When sodium tetrachloroindate [No. 13] is calculated with HSE06, the computed direct gap E$_{g}$^dir is 4.49 eV and the computed electronic band gap E$_{g}$ with SOC included is 4.44 eV. When BiInTe [No. 62] is calculated with HSE06, the computed direct gap E$_{g}$^dir is 0.96 eV. When Ba$_{3}$Cr$_{2}$S$_{6}$ [No. 167] is calculated with HSE06, the computed direct gap E$_{g}$^dir is 2.18 eV. We ran HSE06 on changchengite (BiIrS) and found that its computed direct gap E$_{g}$^dir is 1.76 eV. We ran HSE06 on GdBiTe$_{3}$ [No. 160] and found that its computed direct gap E$_{g}$^dir is 1.52 eV. We ran HSE06 on MgFeO4 [Cmcm] and found that its computed direct gap E$_{g}$^dir is 2.87 eV. We ran HSE06 on Zr3O3N2 [Cmcm] and found that its computed direct gap E$_{g}$^dir is 4.24 eV, its computed electronic band gap E$_{g}$ with SOC included is 4.11 eV, its crystallographic density D$_{x}$ is 5.11 g/cm3 and its signed distance to the hull of all other phases (positive above) is -12 meV per atom. We ran r²SCANh on hexagonal dysprosium hydroxide [No. 176] (remark: 4f levels left out) and found that its computed direct gap E$_{g}$^dir is 5.27 eV and its computed electronic band gap E$_{g}$ with SOC included is 5.26 eV. As measured, CuAlTe2 (I-42d) has a band gap of 2.06 eV. When chalcopyrite copper aluminum ditelluride is calculated with HSE06, the computed direct gap E$_{g}$^dir is 2.20 eV. We ran HSE06 on MgGa$_{2}$SnN$_{4}$ [No. 121] and found that its computed direct gap E$_{g}$^dir is 2.44 eV. When ZnF2 (P42/mnm) is measured, the band gap is 7.0 eV. When rutile zinc fluoride is calculated with HSE06, the computed direct gap E$_{g}$^dir is 6.18 eV. When FeAsTe [P21/c] is calculated with HSE06, the computed direct gap E$_{g}$^dir is 1.62 eV. When ordered Mg$_{0.75}$Cd$_{0.25}$S [No. 221] is calculated with r²SCAN+rVV10, the computed direct gap E$_{g}$^dir is 1.82 eV. When wolframite-type manganese molybdate is calculated with HSE06, the computed direct gap E$_{g}$^dir is 2.36 eV. In the lab, Gd2ZnTiO6 (P21/c) shows a band gap of 3.8 eV (powder, diffuse reflectance). We ran HSE06 on Gd$_{2}$ZnTiO$_{6}$ [No. 14] and found that its computed direct gap E$_{g}$^dir is 4.80 eV and its computed electronic band gap E$_{g}$ with SOC included is 4.79 eV. We ran HSE06 on AgMg$_{2}$AlS$_{4}$ [No. 121] and found that its computed direct gap E$_{g}$^dir is 3.76 eV. We ran HSE06 on Sn$_{2}$SeBr$_{2}$ [No. 166] and found that its computed direct gap E$_{g}$^dir is 1.23 eV. We ran HSE06 on In$_{4}$SnTe$_{7}$ [No. 7] and found that its computed direct gap E$_{g}$^dir is 1.82 eV. In the lab, FeAsS (P21/c) shows a band gap of 0.78 eV. When arsenopyrite iron arsenic sulfide is calculated with HSE06, the computed direct gap E$_{g}$^dir is 1.66 eV. When Sr$_{4}$IrO$_{6}$ [No. 167] is calculated with HSE06, the computed direct gap E$_{g}$^dir is 1.44 eV. When RbMoSbO$_{6}$ [No. 46] is calculated with r2SCAN, the computed direct gap E$_{g}$^dir is 2.93 eV. When lithium calcium germanate [No. 121] is calculated with HSE06, the computed direct gap E$_{g}$^dir is 6.23 eV, the computed electronic band gap E$_{g}$ with SOC included is 6.21 eV, the crystallographic density D$_{x}$ is 3.63 g/cm3 and the signed distance to the hull of all other phases (positive above) is -4 meV per atom. We ran HSE06+D3 on Hg$_{2}$CdTe$_{3}$ [No. 9] and found that its computed direct gap E$_{g}$^dir is 0.59 eV, its computed electronic band gap E$_{g}$ with SOC included is 0.28 eV, its crystallographic density D$_{x}$ is 7.42 g/cm3 and its signed distance to the hull of all other phases (positive above) is 4 meV per atom. We ran HSE06 on tricalcium aluminate [No. 161] and found that its computed direct gap E$_{g}$^dir is 5.62 eV. When CaFe2O4-type calcium gallate is calculated with HSE06, the computed direct gap E$_{g}$^dir is 5.13 eV. As measured, Li2CdSnS4 (orthorhombic, Pmn21) has a band gap of 3.26 eV. We ran HSE06 on Li$_{2}$CdSnS$_{4}$ [No. 121] and found that its computed direct gap E$_{g}$^dir is 3.01 eV. When Ba$_{2}$Zr$_{7}$O$_{16}$ [No. 148] is calculated with r2SCAN, the computed direct gap E$_{g}$^dir is 4.57 eV. We ran HSE06 on Ga$_{2}$AlAsTe$_{3}$ [No. 8] and found that its computed direct gap E$_{g}$^dir is 0.77 eV, its computed electronic band gap E$_{g}$ with SOC included is 0.67 eV, its crystallographic density D$_{x}$ is 5.12 g/cm3 and its signed distance to the hull of all other phases (positive above) is 33 meV per atom. We ran HSE06 on MgAl$_{2}$GeN$_{4}$ [No. 121] and found that its computed direct gap E$_{g}$^dir is 4.73 eV, its computed electronic band gap E$_{g}$ with SOC included is 4.72 eV, its crystallographic density D$_{x}$ is 3.90 g/cm3 and its signed distance to the hull of all other phases (positive above) is 41 meV per atom. When Cu3TaSe4 (P-43m) is measured, the band gap is 2.35 eV (sulvanite). When sulvanite-type copper tantalum selenide is calculated with HSE06, the computed direct gap E$_{g}$^dir is 3.03 eV and the computed electronic band gap E$_{g}$ with SOC included is 2.43 eV. We ran HSE06 on MgHfN$_{2}$ [No. 141] and found that its computed direct gap E$_{g}$^dir is 1.79 eV, its computed electronic band gap E$_{g}$ with SOC included is 1.73 eV, its crystallographic density D$_{x}$ is 8.59 g/cm3 and its signed distance to the hull of all other phases (positive above) is -148 meV per atom. When SrCa$_{2}$CdO$_{4}$ [No. 65] is calculated with HSEsol, the computed direct gap E$_{g}$^dir is 4.69 eV, the crystallographic density D$_{x}$ is 5.13 g/cm3 and the signed distance to the hull of all other phases (positive above) is 31 meV per atom.